Within PBE, Co2PdPt (Pmmm) (magnetic moments reversed on every other (001) plane) is found to have a volume per atom of 13.4 Å³/atom.

ordered AlP0.5As0.5 (P-4m2) was studied in PET-OMAD-S (machine-learned potential), where its volume per atom equals 21.6 Å³/atom.

Within LDA, PtSe6SnZr (R3) (+1.6% biaxial strain in (0001), no Poisson relaxation) is found to have a calculated Eg^dir of 0.573 eV.

AlIn3As4 (P-43m) was studied in PBEsol, where its ΔEf equals -0.24 eV atom⁻¹.

ordered In0.25Ga0.25Al0.5N (Cm) (uniaxial strain ε = +3% along [001]) was studied in PBE, where its volume per atom equals 12.4 Å³/atom.

Within PBEsol, CrGe4Mn3 (R3) is found to have a net magnetization of 0.85 μB per atom.

Within PBE, N2NbZr (Imma) is found to have a mean density of states in a window of roughly ±0.4 eV centred on EF of 0.398 states/eV per atom.

Within PET-OMAD-S (machine-learned potential), Hg2P3Cl (C2/c) (+0.8% uniaxial strain along [100]) is found to have a volume per atom of 21.6 Å³/atom.

Within PBE+D3, half-Heusler MgAuSn (F-43m) (+2.4% uniaxial strain along [110], other dimensions held) is found to have a mean density of states in a window of roughly ±0.2 eV centred on EF of 0.337 states/eV per atom, a Fermi-surface average of vF of 10.08 10⁵ m/s, an E(ε) − E(0) of 4.671 meV per atom and a uniaxial stress (+ tensile, − compressive) of 2.602 GPa.

Within PBE+D3(BJ), NaLiSe2 (P63/mmc) is found to have a calculated E_gap of 0.23 eV.

Within GFN1-xTB (tight binding), C7GePb2Si6 (P3m1) (-3.6% biaxial strain in (0001), no Poisson relaxation) is found to have a mean density of states in a window of roughly ±0.4 eV centred on EF of 0.212 states/eV per atom, an E(ε) − E(0) of 41.84 meV per atom and a mean in-plane normal stress in the tension-positive convention of -14.19 GPa.

ordered HgSe0.5Te0.5 (P-4m2) was studied in LDA, where its calculated E_gap equals 0.00 eV.

Within PBEsol, BiVTe4 (P2/m) (-3.6% biaxial strain in the (001) plane, other dimensions held) is found to have a net magnetization of 0.14 μB per atom.

Within LDA, CoNiSi2 (Pmn21) (+1.12% shear, axes [001] and [010]) is found to have a ⟨dNN⟩ of 2.238 Å, a shortest bond length from Co to its first coordination sphere of 2.241 Å and a longest Co bond length in the first coordination shell of 2.694 Å.

Within PET-OMat-S (machine-learned potential), C2Ge2Hf3Sn (P3m1) is found to have a volume per atom of 20.2 Å³/atom.

Within PBE, ordered Sc0.5Ga0.5N (C2/m) is found to have a density of 5.544 g cm⁻³, a ⟨dNN⟩ of 2.160 Å, a cell parameter a of 13.79 Å, a unit cell dimension b of 3.119 Å, a lattice constant c of 6.124 Å and a conventional unit-cell parameter β of 103.2 degrees.

Within PBEsol, chalcopyrite AgGaSe2 (I-42d) (-3.6% equibiaxial strain in (001)) is found to have a volume per atom of 23.7 Å³/atom. Experimentally, unstrained AgGaSe2 (I-42d) has a volume of 24.26 Å³/atom (diffraction).

In2SeS (R3m) (+1.5% biaxial strain in the (0001) plane, other dimensions held) was studied in optB88-vdW, where its lowest optical phonon frequency at Γ (imaginary shown as negative) equals 40.69 1/cm.

Within PBEsol, CoNi2Pd3 (C2/m) (under uniaxial strain of -4.5% in the [001] direction, other dimensions fixed) is found to have a net magnetization of 0.70 μB per atom.

ordered Mg0.5Hg0.5Se0.5Te0.5 (R3m) (uniaxial strain ε = -1.5% along [1-100]) was studied in r²SCAN, where its lowest optical phonon frequency at Γ (imaginary shown as negative) equals 31.31 1/cm.

Within r²SCAN, Hg2SrTl (Fm-3m) (same cell size and shape as NaSrHg2) is found to have a mean density of states in a window of roughly ±0.2 eV centred on EF of 0.535 states/eV per atom and a Fermi-surface average of vF of 8.613 10⁵ m/s.

AgCuPdSn (F-43m) (same cell size and shape as AgCuNiSn) was studied in PBEsol, where its ⟨dNN⟩ equals 2.680 Å and its mean distance d_avg of the 8 nearest atoms from the Pd site equals 2.680 Å.

GaMgO4Sc (R3m) (+3% equibiaxial strain in (0001)) was studied in HSE06, where its calculated E_gap equals 4.72 eV.

zinc-blende AsGa (+0.75% equibiaxial strain in (001)) was studied in rSCAN, where its E(ε) − E(0) equals 0.948 meV per atom and its mean in-plane normal stress in the tension-positive convention equals 0.914 GPa.

H2INaO2 (Cmcm) was studied in vdW-DF2, where its volume per atom equals 14.9 Å³/atom.

Within PBE+D3(BJ), ordered AlSb0.5As0.5 (P3m1) is found to have an isotropic aggregate VS of 2.842 km/s and an elastic Debye temperature θD of 318.6 K.

Within HSE06, a sheet of ordered GaTe0.5Se0.5 (both in-plane lattice constants changed by +3%) (remark: doubtful) is found to have an electron affinity χ of 4.25 eV.

ordered Mg0.25Cd0.25Zn0.5O (Amm2) (uniaxial strain ε = +1.5% along [010]) was studied in LDA, where its harmonic mean of the directional hole effective masses equals 0.460 m_e.

Within PET-OMat-S (machine-learned potential), BaBrK3Se2 (P4/mmm) is found to have a bulk modulus B0 of 20 GPa.

CdI2-type HfSe2 (+0.5% equibiaxial strain in (0001)) was studied in PBE+D3(BJ) (remark: doubtful: the gap is so narrow that the bands may be inverted), where its harmonic mean of the directional hole effective masses equals 0.379 m_e.

Within PBE+D3(BJ), chalcostibite-type CuSbSe2 is found to have a ΔEf of -0.17 eV atom⁻¹. In the lab, CuSbSe2 (Pnma) shows a formation enthalpy of -98.4 kJ/mol (at 298 K, by electromotive force measurements).

Within PBEsol, Cs3CuO (P63/mmc) (under uniaxial strain of +1% in the [1-100] direction, other dimensions fixed) is found to have an E(ε) − E(0) of -0.019 meV per atom.